{"compound": "AgAl", "space_group": "#141", "experimental value": "AgAl (R-3m): volume = 17.18 Å³/atom (diffraction)", "method": "RPBE", "cell volume per atom [Å3/atom]": 18}
{"compound": "NbAl₂Ir", "space_group": "#123", "method": "PBEsol", "cell volume per atom [Å3/atom]": 15}
{"compound": "TaNb2B6", "space_group": "R-3m", "method": "PET-OMAD-S (machine-learned potential)", "cell volume per atom [Å3/atom]": 9}
{"compound": "YGaN₂", "space_group": "#115", "method": "PW91", "cell volume per atom [Å3/atom]": 15}
{"compound": "O3-NaRhO2", "space_group": "R-3m", "system": "+1% biaxial strain in the (0001) plane", "experimental value": "unstrained NaRhO2 (R-3m): volume = 10.75 Å³/atom (diffraction)", "method": "PBEsol", "cell volume per atom [Å3/atom]": 11}
{"compound": "TlYS₂", "space_group": "#166", "method": "PBEsol", "cell volume per atom [Å3/atom]": 25}
{"compound": "antifluorite K₂O", "experimental value": "volume = 22.22 Å³/atom (diffraction)", "method": "PBEsol", "cell volume per atom [Å3/atom]": 21}
{"compound": "B1 SrS", "system": "biaxially strained by +1.5% in the (111) plane", "experimental value": "unstrained SrS (Fm-3m): volume = 27.27 Å³/atom (diffraction)", "method": "PET-MAD-S 1.6+D3(BJ) (machine-learned potential)", "cell volume per atom [Å3/atom]": 28}
{"compound": "GaAlP₂", "space_group": "#156", "method": "LDA", "cell volume per atom [Å3/atom]": 20}
{"compound": "rhombohedral Al₄C₃", "system": "biaxially strained by -0.5% in the (0001) plane", "experimental value": "unstrained Al4C3 (R-3m): volume = 11.42 Å³/atom (diffraction)", "method": "MACE-MPA-0 (machine-learned potential)", "cell volume per atom [Å3/atom]": 12}
{"compound": "rock-salt TiN", "space_group": "#225", "experimental value": "volume = 9.51 Å³/atom (diffraction)", "method": "r²SCAN", "cell volume per atom [Å3/atom]": 10}
{"compound": "hexagonal diamond Si", "space_group": "#194", "experimental value": "Si (Fd-3m): volume = 20.02 Å³/atom (298 K, diffraction)", "method": "PBEsol", "cell volume per atom [Å3/atom]": 20}